GGA-PBEsol run on trigonal barium metaantimonate [#162], under biaxial strain of -3.6% in the (11-20) plane finished: calculated minimum direct band gap = 3.147 eV
HSE06@PBE run on ZnIn2Te4 [I-4], +1.6% biaxial strain in the (001) plane finished: calculated minimum direct band gap = 1.421 eV; vs experimental value: unstrained ZnIn2Te4 (I-4): smallest direct gap = 1.87 eV (reflectivity)
GGA-PBEsol run on rhombohedral MgZn4S4Se [#160], -0.75% uniaxial deformation along [1-100] finished: calculated minimum direct band gap = 1.713 eV
GW (G₀W₀@PBE) run on trigonal TiSiC2 [#156], +4.5% uniaxial deformation along [1-100] finished: calculated minimum direct band gap = 1.556 eV
HSE06@PBE run on T1-phase sodium metaniobate, under biaxial strain of -3% in the (001) plane finished: calculated minimum direct band gap = 3.648 eV; vs experimental value: unstrained NaNbO3 (Pbcm): smallest direct gap = 4.45 eV (295 K, spectroscopic ellipsometry)
HSE06@PBE run on orthorhombic tungstia [#63], -3% strain along the [100] axis, no transverse cell relaxation finished: calculated minimum direct band gap = 3.020 eV; vs experimental value: unstrained WO3 (P21/c): smallest direct gap = 3.5 eV (direct optical gap, photoelectrochemical)
HSE06 hybrid DFT run on trigonal Na2CuBr3 [#164], lattice fixed to that of Ag2CuBr3 finished: calculated minimum direct band gap = 3.465 eV
SCAN run on monoclinic YScAl4N6 [#8], under biaxial strain of -1.5% in the (001) plane finished: calculated minimum direct band gap = 2.045 eV